Mg2ZnO3 [P-3m1], +2% uniaxial strain along [0001]; HSE06@PBE; calculated direct gap Eg,dir: 4.631 eV
Mo1 Se2, ultrathin sheet, +1.2% uniaxial strain in its plane, at right angles to a shortest lattice vector; DFT (PBE); direction-averaged hole mass mh (harmonic mean): 0.625 m₀; strain energy: 1.468 meV/atom; uniaxial stress (tension positive): 1.166 N/m
Bi1 Sn1 Te4 V1 [R3m, no. 160]; rev-vdW-DF2; theoretical density: 6.995 g/cm³; nearest-neighbor distance averaged over all atoms: 2.947 angstrom; a: 4.241 angstrom; c-axis lattice parameter: 40.64 angstrom; average distance from the V site to its 6 nearest neighbors: 2.829 angstrom
Sb4 Se1 Te2 [R-3m, no. 166]; DFT (PBEsol); E_form: -0.1 eV/atom
Mn2 O5 Sb1 [P-1, no. 2]; PBE+U; net magnetic moment μ: 0.9 Bohr magnetons per atom
rock-salt GdN, -4.5% biaxial strain in the (001) plane, other dimensions held; DFT (PBE); density of states within about 0.2 eV of the Fermi energy: 0.091 states/eV per atom; electron spin polarization in an energy window around EF: 45.74 %; largest local magnetic moment (spin contribution): 6.931 Bohr magnetons [measured: GdN (Fm-3m): ordered moment = 7 μB (film, 79.4 nm, for Gd, SQUID saturation magnetisation)]
Ge1 O8 Pb1 Si2 [C2/m, no. 12]; SevenNet-0 (machine-learned potential); lowest zone-centre optic mode frequency (negative when imaginary): 77.68 cm-1
spinel MgNi2O4, spins alternating (001) planes; DFT (PBEsol); net magnetic moment μ: 0.0 Bohr magnetons per atom
Al2 Ga1 N4 Sc1 [Cm, no. 8]; DFT (PBE); bulk elastic modulus: 168 GPa
Ge1 O4 Si1 [Cmmm, no. 65], -3% biaxial strain in the (001) plane; DFT (PBEsol); strain energy: 24.91 meV/atom; avg. in-plane stress (+ = tension): -15.88 GPa
zinc-blende ZnS [F-43m], +1% uniaxial strain along [111]; Stillinger-Weber (force field); mean atomic volume: 20 A^3/atom [measured: unstrained ZnS (F-43m): volume = 19.09 Å³/atom (diffraction)]
Mo [Im-3m, no. 229]; r2SCAN meta-GGA; c44: 104.7 GPa; νH: 0.302; polycrystalline P-wave velocity: 6.591 km/s; shear sound speed (polycrystalline): 3.510 km/s; elastic Debye temperature θD: 466.4 K [measured: C44 = 111 GPa (single crystal, 298 K), Poisson's ratio = 0.3, longitudinal speed of sound = 6.29 km/s (293 K), transverse speed of sound = 3.35 km/s (polycrystal, 295 K), Debye temperature = 460 K (bcc)]
cubic Laves phase LaIr2, +2.4% uniaxial strain along [110]; DFT (PBE); mean atomic volume: 19 A^3/atom [measured: unstrained LaIr2 (Fd-3m): volume = 18.92 Å³/atom (diffraction)]
Cd4 Hg1 Mg3 Te8 [Pm, no. 6]; PW91; me*: 0.09 m₀
Ag1 Ba2 Sb1 [Fm-3m, no. 225], +0.5% biaxial strain in the (110) plane; DFT (PBE); calculated direct gap Eg,dir: 0.621 eV
Bi2 Br2 Mo1 W1 [P-6m2, no. 187]; rev-vdW-DF2; theoretical density: 9.956 g/cm³; nearest-neighbor distance averaged over all atoms: 2.791 angstrom; a: 3.316 angstrom; c-axis lattice parameter: 15.02 angstrom; average distance from the Bi site to its 3 nearest neighbors: 2.910 angstrom